{"compound": "MgTaN2", "space_group": "I41/amd", "method": "DFT-PBEsol", "formation energy per atom [eV per atom]": -1.23}
{"compound": "CdZn3S2Se2", "space_group": "No. 38", "method": "vdW-DF3-opt1", "formation energy per atom [eV per atom]": -0.71}
{"compound": "YPt3P", "space_group": "No. 99", "method": "MS-PBEl", "formation energy per atom [eV per atom]": -1.05}
{"compound": "CdNbPt2", "space_group": "P4/mmm", "method": "DFT-PBEsol", "formation energy per atom [eV per atom]": -0.57}
{"compound": "MgCdZn4S6", "space_group": "No. 156", "method": "DD-r2SCANH", "calculated E_g [eV]": 3.51}
{"compound": "Ag2CdGeS4", "space_group": "No. 121", "system": "[100] axis strained uniaxially by -2%", "method": "PBEsol+D3(BJ)", "strain energy per atom [meV/atom]": 0.556, "tension-positive uniaxial stress [GPa]": -0.372}
{"compound": "Ba2GaO4", "space_group": "No. 139", "method": "DFT-r2SCAN", "remark": "doubtful: two programs disagree under PBEsol", "N(E) within ~0.2 eV of E_F [states/eV per atom]": 1.263}
{"compound": "Ti2Zn2Sn", "space_group": "No. 65", "method": "DFT (LDA)", "N(E) within ~0.2 eV of E_F [states/eV per atom]": 0.739}
{"compound": "InAlO3", "space_group": "No. 160", "method": "MVS", "calculated minimum direct band gap [eV]": 3.482}
{"compound": "Cd3Hg3Se5Te", "space_group": "P3m1", "system": "-1.5% biaxial strain in the (10-10) plane", "method": "Stillinger-Weber (force field)", "V/N [A^3/atom]": 28.3}
{"compound": "ordered SnSe0.5S1.5", "space_group": "No. 166", "system": "ε_biax = +1.2% in the (0001) plane", "method": "DFT-PBEsol", "lowest q = 0 optical phonon frequency ν_opt (minus sign if imaginary) [cm⁻¹]": 52.87}
{"compound": "α-quartz SiO2", "space_group": "P3221", "system": "at 3 GPa", "method": "DFT-r2SCAN", "lattice parameter a [Å]": 4.805, "c [Å]": 5.332, "ρ [g cm⁻³]": 2.807, "average nearest-neighbor distance [Å]": 1.609, "minimum distance from O to its nearest neighbors [Å]": 1.609, "maximum distance from O to its first-shell neighbors [Å]": 1.615, "experiment": "SiO2 (α-quartz (low quartz), P3121) at ambient pressure: density 2.65 g/cm³; SiO2 (α-quartz, P3221) at ambient pressure: a = 4.914, c = 5.405 Å"}
{"compound": "ordered GaP0.5Sb0.5", "space_group": "No. 26", "system": "constrained to the Al2PSb lattice", "method": "DFT-HSE06", "calculated minimum direct band gap [eV]": 0.826}
{"compound": "MgPb2SnSe4", "space_group": "No. 12", "system": "at 2 gigapascals", "method": "M06-HF", "calculated E_g [eV]": 4.50}
{"compound": "MgScPtCu", "space_group": "No. 216", "method": "DFT-HSE06", "N(E) within ~0.2 eV of E_F [states/eV per atom]": 0.465, "average v_F [10⁵ m/s]": 7.537}
{"compound": "ordered Sn0.5Ge0.25Si0.25", "space_group": "No. 160", "system": "ε_biax = +3% in the (0001) plane", "method": "PET-OMAD-S (machine-learned potential)", "strain energy per atom [meV/atom]": 16.71, "mean in-plane stress (negative in compression) [GPa]": 3.042}
{"compound": "Ge5SnS5Te", "space_group": "P3m1", "method": "DFT-PBEsol", "remark": "without LO-TO splitting", "maximum zone-center phonon frequency (no LO-TO splitting) [cm⁻¹]": 327}
{"compound": "NbMnRuIr", "space_group": "No. 216", "method": "DFT-PBEsol", "lowest q = 0 optical phonon frequency ν_opt (minus sign if imaginary) [cm⁻¹]": 176.0}
{"compound": "ThOsH6", "space_group": "No. 166", "system": "ε_biax = +2% in the (10-10) plane", "method": "MS-B86bl", "strain energy per atom [meV/atom]": 3.942, "mean in-plane stress (negative in compression) [GPa]": 3.858}
{"compound": "CuBiTe", "space_group": "Pmn21", "method": "DFT-r2SCAN", "remark": "without LO-TO splitting", "maximum zone-center phonon frequency (no LO-TO splitting) [cm⁻¹]": 165}
{"compound": "LuAuGe", "space_group": "P63mc", "system": "-1% uniaxial strain along [1-100]", "method": "DFT-PBEsol", "lattice parameter a [Å]": 4.354, "c [Å]": 7.037, "ρ [g cm⁻³]": 12.68, "average nearest-neighbor distance [Å]": 2.696, "minimum distance from Lu to its nearest neighbors [Å]": 2.894, "maximum distance from Lu to its first-shell neighbors [Å]": 3.519, "experiment": "unstrained LuAuGe (P63mc): a = 4.378, c = 7.114 Å (diffraction)"}
{"compound": "Heusler Rh2CuSn", "method": "rev-vdW-DF2", "N(E) within ~0.2 eV of E_F [states/eV per atom]": 0.457, "average v_F [10⁵ m/s]": 4.707}
{"compound": "Ba2Zn2SiPb", "space_group": "Amm2", "method": "AM05", "calculated E_g [eV]": 0.00}
{"compound": "Li2ScGaTe4", "space_group": "No. 82", "method": "PET-OMat-S (machine-learned potential)", "bulk modulus B_0 [GPa]": 24}
{"compound": "Mg3Cd2ZnTe6", "space_group": "No. 115", "method": "DFT-HSE06", "calculated E_g [eV]": 2.37}
{"compound": "NaFe2BiO6", "space_group": "No. 146", "method": "DFT-HSE06", "V/N [A^3/atom]": 10.9}
{"compound": "ScBa2TaO6", "space_group": "Amm2", "method": "TASK", "remark": "doubtful", "average electron effective mass [m_0]": 0.70}
{"compound": "ScLuO3", "space_group": "No. 187", "method": "DFT-PBEsol", "calculated minimum direct band gap [eV]": 1.905}
{"compound": "PbScO2F", "space_group": "No. 11", "method": "SevenNet-0 (machine-learned potential)", "remark": "without LO-TO splitting", "maximum zone-center phonon frequency (no LO-TO splitting) [cm⁻¹]": 522}
{"compound": "K2SnHfTe2Se2", "space_group": "No. 10", "method": "DFT-PBEsol", "V/N [A^3/atom]": 30.6}
{"compound": "Zr6CuGa", "space_group": "Pm-3", "method": "TM", "formation energy per atom [eV per atom]": -0.17}
{"compound": "AgCuCdSiS4", "space_group": "I-4", "method": "DFT-PBEsol", "remark": "doubtful", "average high-frequency dielectric constant": 7.637, "direction-averaged lattice contribution to the thermal conductivity at 300 K [W m-1 K-1]": 1.865, "κ_L perpendicular to c at 300 K [W m-1 K-1]": 2.015, "κ_L,c(300 K) [W m-1 K-1]": 1.564, "average κ_L at 300 K (isotopically pure) [W m-1 K-1]": 1.874, "zero-frequency electronic refractive index (directional average)": 2.764}